Computed values

Task: estimate the WC+SOC result for BiIn2 (P6/mmm) (remark: doubtful).
Answer: density of states within about 0.2 eV of the Fermi level 0.422 states/eV per atom

Q: What does HSE03 give for InSbSe2Te (R3m)?
A: The theoretical band gap is 0.52 eV.

Task: estimate the r²SCAN result for Ca7La (P-6m2) (-2% equibiaxial strain in (0001)).
Answer: density of states within about 0.2 eV of the Fermi level 1.386 states/eV per atom, energy relative to the unstrained cell 5.412 meV/atom and mean in-plane stress, positive in tension -1.006 GPa

Task: estimate the SevenNet-l3i5 (machine-learned potential) result for Ge7Sn (P3m1) (-1.5% equibiaxial strain in (0001)).
Answer: energy relative to the unstrained cell 3.422 meV/atom and mean in-plane stress, positive in tension -1.484 GPa

Task: estimate the EAM (force field) result for TaW3 (Pm-3n).
Answer: lowest optical phonon at the zone centre (negative if imaginary) 103.9 cm⁻¹

Task: estimate the GGA-PBEsol result for Ni5Pt2 (R-3m) (spin-unpolarized).
Answer: theoretical band gap 0.00 eV

Q: What does DFT-LDA give for rhombohedral Sb (R-3m)?
A: The volume is 29.4 Å³ per atom.
In the lab, it shows a volume of 30.20 Å³/atom (diffraction).

Q: What does GGA-PBEsol give for Ge2N4PbSi (I-4)?
A: The formation energy is -0.01 eV per atom.

Task: estimate the PBE+U result for Ag3CoCr3O8 (C2/m).
Answer: formation energy -1.54 eV per atom

Q: What does GGA-PBE give for AuGaSe2 (P3m1)?
A: The density of states within about 0.2 eV of the Fermi level is 0.242 states/eV per atom and the mean Fermi velocity is 3.703 10⁵ m/s.

Q: What does PET-OMat-S (machine-learned potential) give for C2SiZr (Cm)?
A: The volume is 12.3 Å³ per atom.

Task: estimate the DFT-LDA result for AlN2Sc (C2/m).
Answer: density 4.309 g/cm³, mean distance to the nearest neighbour 2.081 Å, lattice constant a 9.961 Å, lattice constant b 3.002 Å, lattice constant c 5.223 Å and β of the conventional cell 99.46 °

Task: estimate the PBE+D3(BJ) result for 1T-MoS2 (P-3m1).
Answer: theoretical band gap 0.00 eV

Task: estimate the GGA-PBEsol result for eta-AuSn4 (Ccce) (-1.5% biaxial strain in the (001) plane).
Answer: theoretical band gap 0.00 eV

Task: estimate the SevenNet-0 (machine-learned potential) result for F2N2ScTa (P-4m2).
Answer: formation energy -2.21 eV per atom

Q: What does GGA-PBE give for Cr2MoSi6 (C222)?
A: The volume is 12.5 Å³ per atom.